Calculated properties

LaY3Al4O12 [Im-3m]
functional: DFT (PBE)
formation energy from the elements: -3.2 eV/atom

trigonal Cs₂ZrF₆ [P-3m1, trigonal]
functional: DFT (PBEsol)
formation energy from the elements: -3.4 eV/atom

monoclinic Mg₃HgGe₂Se₈ [C2, monoclinic]
functional: WC
remark: doubtful: it includes the strain energy of another functional's geometry
formation energy from the elements: -0.6 eV/atom

tetragonal Sr₂ZrTiO₆ [I4/m, tetragonal]
functional: DFT (PBE)
remark: doubtful: it includes the strain energy of another functional's geometry
formation energy from the elements: -3.2 eV/atom

orthorhombic TiAs₂ [Pnnm, orthorhombic]
functional: PET-MAD-S 1.6 (machine-learned potential)
formation energy from the elements: -0.7 eV/atom

monoclinic SnCN₂H₅IBr₂ [Pm, monoclinic]
functional: PET-MAD-S 1.6 (machine-learned potential)
formation energy from the elements: -0.5 eV/atom

monoclinic BiSbS₃ [Cm, monoclinic]
functional: PET-OMat-S (machine-learned potential)
remark: doubtful: it includes the strain energy of another functional's geometry
formation energy from the elements: -0.2 eV/atom

ε-TiH₂
functional: DFT (PBE)
remark: doubtful: it includes the strain energy of another functional's geometry
formation energy from the elements: -0.5 eV/atom
lab value: formation enthalpy -144 kJ/mol (the most negative of five values that differ by 15%)